{"compound": "AgCrO2 (silver chromium oxide)", "space_group": "No. 12", "method": "SevenNet-l3i5 (machine-learned potential)", "remark": "doubtful", "volume per atom [Å³ per atom]": 12.7, "experiment": "AgCrO2 (R-3m): volume 11.90 Å³/atom (diffraction)"}
{"compound": "CrTaNbC3 (chromium tantalum niobium carbide)", "space_group": "No. 38", "system": "no spin", "method": "r2SCAN", "DOS near EF (about ±0.4 eV) [states/eV per atom]": 0.653}
{"compound": "intermetallic PdFePt2Ni4", "space_group": "No. 47", "method": "LDA", "E_form [eV atom⁻¹]": -0.08}
{"compound": "ordered In0.5Ga0.5Se0.25Te0.75", "space_group": "No. 42", "method": "PBEsol", "volume per atom [Å³ per atom]": 27.6}